Compound; Space group; Method; Mean atomic volume [Å³/atom]; measured
TeSbI; P3m1; rVV10; 37; TeSbI (C2/m): volume 34.63 Å³/atom (diffraction)
Ti2TaSn; Cmcm; MS0; 18; -